DFT results

MACE-MPA-0 (machine-learned potential) predicts that rocksalt cadmium sulfide (space group Fm-3m, #225) (+0.5% isotropic strain within the (110) plane) (remark: without LO-TO splitting) has a highest optical phonon frequency at Γ of 124 cm⁻¹. Experiment gives CdS (F-43m) a highest zone-centre phonon of 246 cm⁻¹ (film, 4.1 nm, 100 K, in situ resonant Raman).
DFT (PBEsol) predicts that TaIr5Al4 (space group P4/mmm, #123) has an elastic stiffness constant C33 of 401.9 GPa, an elastic stiffness constant C44 of 153.8 GPa, a Voigt-Reuss-Hill Poisson ratio ν_VRH of 0.271, a polycrystalline P-wave velocity of 5.448 km s⁻¹, a transverse elastic wave velocity in the polycrystal of 3.055 km s⁻¹ and a Debye temperature from elastic constants of 422.2 K.
DFT (r2SCAN) predicts that ordered CdS0.5Se0.5 (space group I-42d, #122) has a volume per atom of 27 Å3/atom.
rMS-RPBEl predicts that dititanium carbide (Ti2C) (space group Fd-3m, #227) has a volume per atom of 13 Å3/atom.
DFT (r2SCAN) gives LuSbS (space group I4/mmm, #139) a near-Fermi-level density of states (DOS, window half-width ≈ 0.2 eV) of 0.045 states/eV per atom, a Hill-averaged shear modulus GH of 38.14 GPa, a Hill-averaged Young's modulus of 98.86 GPa, an elastic stiffness constant C11 of 140.5 GPa, an elastic stiffness constant C12 of 87.29 GPa and an elastic stiffness constant C13 of 25.53 GPa.
HSEsol+SOC gives ordered NbGe0.75Sn0.25 (space group Pm, #6) a volume per atom of 19 Å3/atom.
MACE-MPA-0 (machine-learned potential) predicts that Ba2C2Te (space group C2/m, #12) (remark: doubtful: it relaxed to a cell whose proportions differ from the given one's by over 8%) has a volume per atom of 31 Å3/atom.
DFT (r2SCAN) predicts that K2FBr (space group R-3m) has a volume per atom of 26 Å3/atom.
hybrid DFT (HSE06) gives ZrNi2Si2 (space group I4/mmm, #139) a calculated band gap of 0.0 eV.
DFT (PBEsol) predicts that iron digermanide (FeGe2) (space group I4/mcm, #140) (+0.8% isotropic strain within the (110) plane) has a near-Fermi-level density of states (DOS, window half-width ≈ 0.2 eV) of 0.508 states/eV per atom, a spin polarization near EF of -24.62 %, a largest local spin magnetic moment μ_spin of 1.199 μB, a strain-induced change in total energy of 1.778 meV per atom and an average of the two in-plane principal stresses (tension taken as positive) of 2.522 GPa. Experimentally, unstrained FeGe2 (I4/mcm) has an ordered moment of 1 μB (for Fe, 4.2 K, approximate).
rVV10 predicts that L12 ScRh3 (remark: without LO-TO splitting) has a highest optical phonon frequency at Γ of 233 cm⁻¹.
MS0 gives C15 TaCo2 a near-Fermi-level density of states (DOS, window half-width ≈ 0.2 eV) of 0.790 states/eV per atom, a spin polarization near EF of 43.76 % and a largest local spin magnetic moment μ_spin of 1.273 μB.
MN12-SX predicts that ordered LiTa0.5Nb0.5O2 (space group P-6m2, #187) (superlattice with 1/1 periodicity) has a calculated band gap of 2.4 eV.
PBEsol+DMFT predicts that ordered W0.5Mo0.5S1.5Se0.5 (space group P3m1, #156) (+3.6% [0001] uniaxial strain) has a highest long-lived on-site d-electron moment in the paramagnetic (PM) phase of 0.000 μB and a max. instantaneous d moment of 1.729 μB.
HSEsol gives TiAu4Al (space group Cmmm, #65) a B0 of 179 GPa.
PET-OMat-S (machine-learned potential) gives MoGaB4 (space group Immm, #71) a lowest optical-branch frequency at the BZ center (negative for an imaginary mode) of 86.30 cm⁻¹.
r²SCAN+rVV10 gives HfZrZn (space group P6_3/mmc, #194) a near-Fermi-level density of states (DOS, window half-width ≈ 0.2 eV) of 1.186 states/eV per atom.
hybrid DFT (HSE06) predicts that Mg5ZnS2Se2Te2 (space group P1, #1) has a calculated band gap of 2.6 eV.
DFT (r2SCAN) gives m-lanthanum niobate (+2.4% (001) biaxial strain, out-of-plane dimension fixed) (remark: without LO-TO splitting) a highest optical phonon frequency at Γ of 796 cm⁻¹. In experiments on LaNbO4 (C2/c), the highest zone-centre phonon is 803 cm⁻¹ (at room temperature, by Raman spectroscopy, on a polycrystal).
DFT (PBEsol) gives Mg6Au2Pd (space group P-3m1) (remark: without LO-TO splitting) a highest optical phonon frequency at Γ of 298 cm⁻¹.
DFT (r2SCAN) predicts that Hf3Rh3Ni2B (space group P-62m, #189) has a unit-cell parameter a of 6.912 Å, a c-axis lattice parameter of 3.072 Å, a calculated density of 12.71 g cm⁻³, a mean NN distance of 2.437 Å and an average bond length from Hf to its 13 closest atoms of 2.824 Å.
r²SCAN+rVV10 gives ScTiZn4Al2 (space group P4/mmm, #123) a volume per atom of 15 Å3/atom.
DFT (LDA) predicts that tetrataenite (NiFe) (+1.5% [100] uniaxial strain) (remark: doubtful) has an avg. Fermi velocity vF of 3.653 10⁵ m/s.
hybrid DFT (HSE06) predicts that InAl2AsSb2 (space group P3m1, #156) has a lowest optical-branch frequency at the BZ center (negative for an imaginary mode) of 41.08 cm⁻¹.